DFT results

Cd2SeS (Pmn21), +1% biaxial strain in the (001) plane | revPBE (remark: doubtful) | hole effective mass (harmonic mean over directions) 0.262 m₀
Pt3SeS5, ultrathin sheet, strained +0.75% along both in-plane axes | GGA-PBE | E_strain 1.275 meV/atom | avg. in-plane σ_2D (tension > 0) 0.787 N/m
HfZrCr3N5 (Imm2), on the lattice of HfZrTi3N5 | GGA-PBE | DOS within ~0.2 eV of E_F 0.305 states/eV per atom | spin polarisation in the vicinity of the Fermi level -1.52 % | maximum atom-resolved spin moment 2.730 μ_B
GeSiO4 (Pmn21), +3% shear strain between [001] and [100] | LDA | average electron effective mass 0.39 m₀
Pb4S2SeTe (P2/m), -1.5% biaxial strain in the (001) plane | HSE06 | calculated band gap E_g 0.35 eV
MnZnTe2 (Pmmm, No. 47), +2.25% biaxial (010) strain at constant perpendicular cell length | optB88-vdW | DOS within ~0.4 eV of E_F 0.251 states/eV per atom | maximum atom-resolved spin moment 4.206 μ_B | E_strain 9.863 meV/atom | ⟨σ_∥⟩ (tension positive) 2.808 GPa
CuLi2RbO2 (I4mm, No. 107), at the lattice parameters of KLi2CuO2 | PBE+D3 | calculated band gap E_g 2.68 eV
BiMnNa (P4/nmm, No. 129) | GGA-PBE | average electron effective mass 1.22 m₀
MoWSe6 (P4mm, No. 99) | GGA-PBEsol (remark: doubtful: it relaxed to a cell whose proportions differ from the given one's by over 8%) | V/N 33.0 A^3/atom
sodium bismuth sulfide (I4_1/amd, No. 141), +1% equibiaxial strain in (001) | GGA-PBE | calculated band gap E_g 0.86 eV; vs observed: NaBiS2 (alloy, Fm-3m): band gap = 1.4 eV (nanostructure, optical absorption)
Co3FeY2B4 (C222, No. 21), [001] axis strained uniaxially by +1.2% | PET-OMAD-S (machine-learned potential) | E_strain 1.541 meV/atom | uniaxial stress (tension positive) 3.522 GPa
C11b tungsten disilicide | GGA-PBE | V/N 13.7 A^3/atom; vs observed: volume = 13.48 Å³/atom (diffraction)
Si2CGe (P3m1, No. 156), [1-100] axis strained uniaxially by +2.25% | GGA-PBEsol | DOS within ~0.4 eV of E_F 0.220 states/eV per atom | E_strain 2.571 meV/atom | uniaxial stress (tension positive) 2.358 GPa
germanium selenide, ultrathin sheet | GGA-PBEsol | calculated smallest valence-to-conduction band gap at the same k-point 0.888 eV
Ca6N2PSb (P4/mmm, No. 123) | GLLB-SC | average electron effective mass 0.30 m₀
WTaS2Se2, ultrathin sheet, strained +0.5% along both in-plane axes | GGA-PBEsol | mean nearest-neighbour distance 2.459 Å | distance between the outermost atomic planes 3.224 Å | shortest center-to-vertex distance in the Se coordination polyhedron 2.539 Å | longest center-to-vertex distance in the Se coordination polyhedron 2.588 Å